DFT results

[rMS-RPBEl] Lu2S (P6_3mc, #186): E_form = -1.15 eV/atom
[MACE-MPA-0 (machine-learned potential)] Y2Ni2Sn (Immm, #71) (remark: without LO-TO splitting): ω_max(Γ) = 207 cm-1
[DFT-PBEsol] Gd2S3-type scandium oxide (Pnma, #62): cell volume per atom = 10.1 Å^3/atom; vs measured: Sc2O3 (Ia-3): volume = 11.92 Å³/atom (diffraction)
[r2SCAN+D4] InGa4PAs4 (R3m, #160), ε_biax = -0.75% in the (0001) plane: strain energy = 1.340 meV/atom, mean in-plane stress σ∥ (positive = tensile) = -1.260 GPa